Calculated properties

Q: What does r2SCAN+rVV10 give for La₂CuSbS₅ (Ima2, #46)?
A: The volume is 21.3 Å3/atom.

Q: What does r2SCAN give for spinel lithium tetrachlorozincate?
A: The volume is 19.6 Å3/atom.
Experiment gives Li2ZnCl4 (Fd-3m) a volume of 19.77 Å³/atom (diffraction).

Q: What does r2SCAN give for Ti₄Co₄Be₂Si₅ (I4/mmm, #139)?
A: The volume is 12.2 Å3/atom.

Task: estimate the r2SCAN result for CaEu₄Cl₄F₆ (I4/mmm, #139).
Answer: volume 18.2 Å3/atom

Q: What does r2SCAN give for delafossite KCeS₂?
A: The volume is 28.5 Å3/atom.

Task: estimate the r2SCAN result for Zr6CdPb (P-6m2).
Answer: volume 22.6 Å3/atom

Q: What does PBE give for HfCo₃Si₂ (P6/mmm, #191)?
A: The volume is 12.7 Å3/atom.

Q: What does r2SCAN give for Cu₄ScO₈ (I4̄, #82)?
A: The volume is 10.9 Å3/atom.

Q: What does r2SCAN give for Sc2AlGe2 (P4/mbm)?
A: The volume is 18.2 Å3/atom.

Q: What does r2SCAN+U give for Sr₂TaMoO₆ (P2₁/c, #14)?
A: The volume is 13.1 Å3/atom.

Task: estimate the r2SCAN+U result for CoVCl₆ (C2, #5).
Answer: volume 24.3 Å3/atom

Task: estimate the r2SCAN+rVV10 result for KCa2Cd2P3 (R-3m).
Answer: volume 24.6 Å3/atom

Task: estimate the r2SCAN+rVV10 result for HfSiS₃ (P2₁/m, #11).
Answer: volume 21.1 Å3/atom

Task: estimate the r2SCAN result for half-Heusler NbFeBi.
Answer: volume 18.4 Å3/atom

Q: What does r2SCAN give for Sc₄NiSi₅ (Pmmn, #59)?
A: The volume is 16.8 Å3/atom.

Q: What does r2SCAN give for USc₂Rh₅B₂ (P4/mbm, #127)?
A: The volume is 14.6 Å3/atom.

Task: estimate the r2SCAN result for Mn₂NiPdAs₂ (P4/nmm, #129).
Answer: volume 15.3 Å3/atom

Q: What does r2SCAN+U give for MnBrCl (Pna2₁, #33)?
A: The volume is 24.6 Å3/atom.

Task: estimate the HSEsol result for BaAg₂Se₂ (P3̄m1, #164).
Answer: volume 25.7 Å3/atom

Q: What does PBE give for CrMoI₆ (Fdd2, #43)?
A: The volume is 38.0 Å3/atom.

Q: What does r2SCAN+U+rVV10 give for Co(OH)F (Pnma)?
A: The volume is 9.3 Å3/atom.

Task: estimate the PBE result for BaNbO₂N (Pmc2₁, #26).
Answer: volume 14.8 Å3/atom

Q: What does r2SCAN give for Pd3Pb2S2 (I213)?
A: The volume is 21.1 Å3/atom.

Task: estimate the r2SCAN result for ZrMnAl (Imma, #74).
Answer: volume 17.4 Å3/atom